According to DFT-PBEsol, an ilmenite-type sodium metabismuthate(11$\bar{2}$0) slab (11.2 Å thick film) has an ionisation energy of 6.92 eV.
According to DFT-PBE, a two-dimensional structure of ZrHf$_{3}$S$_{4}$Se$_{4}$ (No. 156) (1L) has an ionisation energy of 5.72 eV.
According to DFT-r2SCAN, a lithium aluminum disulfide(11$\bar{2}$0) slab (No. 156) (11.3 Å thick film) has an ionisation energy of 6.35 eV.
At the HSE06@PBE level, the (100) surface of Cs2PdI6 (I4/mmm) (4.4 Å film) shows an ionisation energy of 6.37 eV.
According to HSE06@PBE, a two-dimensional structure of WAu$_{2}$S$_{4}$ (No. 111) (2 ML) has an ionisation energy of 5.48 eV.
According to HSE06@PBE, a thallium indium sulfide-II(11$\bar{2}$0) slab (No. 166) (3.8 Å thick film) has an ionisation energy of 6.40 eV.
According to rev-vdW-DF2, a two-dimensional structure of ReAgLiI$_{6}$ (No. 146) (1L) has an ionisation energy of 5.80 eV.
At the DFT (LDA) level, a two-dimensional structure of ZrHfS$_{4}$ (No. 12) (1L) shows an ionisation energy of 6.50 eV.
According to revTPSS, a SnPbSSe(11$\bar{2}$0) slab (No. 160) (4.2 Å thick film) has an ionisation energy of 4.71 eV.
At the RPBE level, an Al$_{2}$GaN$_{3}$(100) slab (No. 36) (4.7 Å thick film) shows an ionisation energy of 5.29 eV.
According to DFT-PBE, a chalcopyrite AGS(110) slab (6.0 Å thick film) has an ionisation energy of 6.00 eV.
According to DFT-HSE06, an anatase hafnium dioxide(001) slab (No. 141) (13.2 Å thick film) has an ionisation energy of 6.93 eV.
In experiments on the (110) surface of InP (F-43m), the ionisation energy is 5.85 eV ((110) face, photoemission). According to HSE06@PBE, an indium monophosphide(110) slab (12.5 Å thick film) has an ionisation energy of 5.58 eV.
According to HSE06@PBE, a two-dimensional structure of WSeTe (No. 186) (2 ML) (remark: doubtful) has an ionisation energy of 5.35 eV.
According to DFT-PBE, the (110) surface of thortveitite-type In2Ge2O7 (C2/m) (10.6 Å film) has an ionisation energy of 7.39 eV.
According to DFT-PBEsol, a digold trioxide(010) slab (No. 43) (6.5 Å thick film) has an ionisation energy of 6.19 eV.